First-principles data

crystal  symmetry  system  expt.  method  average volume per atom [A^3/atom]
4H-SiC  P63mc  +1.5% biaxial strain in the (0001) plane  unstrained SiC (R3m): volume = 10.33 Å³/atom (diffraction)  Vashishta (force field)  10.5
orthorhombic Ag₂CuIn  #31  -  -  PBE+D3  17.1
rhombohedral SbI3  R-3  +1% biaxial strain in the (0001) plane  unstrained SbI3 (R-3): volume = 42.20 Å³/atom (diffraction)  PBE+D3(BJ)  41.0
rhombohedral Mn₂ZrSnO₆  #146  -  -  MACE-MPA-0 (machine-learned potential)  12.8